Simulation summary

* wurtzite zinc sulfide: PBE+D3 elastic constant C33 151.1 GPa, elastic constant C44 28.39 GPa [expt.: C33 = 138 GPa (single crystal, ultrasonic), C44 = 29 GPa (single crystal, ultrasonic)]
* SnPtS4 (P-3m1): PBE+D3(BJ) elastic constant C33 30.76 GPa, elastic constant C44 16.81 GPa, Poisson's ratio (Hill average) 0.236, hole mass (harmonic mean over directions) 1.317 m_e
* ordered Ga0.5Al0.5Sb (P-4m2): DFT (PBEsol) elastic constant C33 80.78 GPa, elastic constant C44 37.92 GPa
* wurtzite indium phosphide: PBE+D3(BJ) elastic constant C33 127.6 GPa, elastic constant C44 25.50 GPa, Poisson's ratio (Hill average) 0.293, Vickers hardness (empirical estimate) 4.668 GPa, longitudinal speed of sound in a polycrystal 4.748 km/s, transverse speed of sound in a polycrystal 2.569 km/s [expt.: InP (F-43m): Poisson's ratio = 0.292 (isotropic average of measured elastic constants), microindentation hardness = 4.3 GPa (300 K), longitudinal speed of sound = 5.16 km/s, transverse speed of sound = 3.1 km/s]
* Al3As2Sb (I-4m2): r2SCAN meta-GGA elastic constant C33 104.9 GPa, elastic constant C44 51.14 GPa, Poisson's ratio (Hill average) 0.256, Vickers hardness (empirical estimate) 6.052 GPa, longitudinal speed of sound in a polycrystal 5.591 km/s, transverse speed of sound in a polycrystal 3.203 km/s
* 1T-zirconium diselenide (P-3m1): rev-vdW-DF2 elastic constant C33 40.31 GPa, elastic constant C44 12.68 GPa, Poisson's ratio (Hill average) 0.208
* ordered AlSe0.75S0.25 (P3m1): r²SCAN+D3(BJ) elastic constant C33 32.73 GPa, elastic constant C44 8.31 GPa, Poisson's ratio (Hill average) 0.248
* InAlN2 (P3m1): DFT-LDA elastic constant C33 330.4 GPa, elastic constant C44 62.27 GPa
* LiSr3TaO6 (R-3c): DFT (PBE) elastic constant C33 174.9 GPa, elastic constant C44 41.81 GPa, Poisson's ratio (Hill average) 0.278, longitudinal speed of sound in a polycrystal 5.196 km/s, transverse speed of sound in a polycrystal 2.881 km/s, elastic Debye temperature 392.2 K
* ordered Ge0.8Sn0.2 (I-4m2): DFT-LDA elastic constant C33 109.0 GPa, elastic constant C44 54.25 GPa, Poisson's ratio (Hill average) 0.219, Vickers hardness (empirical estimate) 6.724 GPa, longitudinal speed of sound in a polycrystal 4.670 km/s, transverse speed of sound in a polycrystal 2.802 km/s
* InBP2 (P-4m2): DFT-LDA elastic constant C33 199.7 GPa, elastic constant C44 53.43 GPa, Poisson's ratio (Hill average) 0.293, Vickers hardness (empirical estimate) 7.570 GPa, longitudinal speed of sound in a polycrystal 6.162 km/s, transverse speed of sound in a polycrystal 3.332 km/s
* InBNAs (P-6m2): PBE+D3(BJ) elastic constant C33 21.11 GPa, elastic constant C44 1.40 GPa